Computed values

Q: What does r²SCAN give for MgGeN2 in I-42d?
A: The calculated energy band gap is 3.1 eV.
In the lab, MgGeN2 (Pna21) shows a band gap of 4.28 eV (film, optical transmittance).

Q: What does r²SCAN give for Al1 Hg2 Li2 P3 in Imm2?
A: The m*_DOS,e is 0.10 m_e, the smallest principal value of the conduction-band effective mass tensor is 0.09 m_e, the largest principal value of the conduction-band effective mass tensor is 0.13 m_e, the energy of the next band above the CBM at the same k-point, relative to the CBM is 1.36 eV, the hole DOS mass is 0.47 m_e and the hole effective mass in the lightest direction is 0.13 m_e.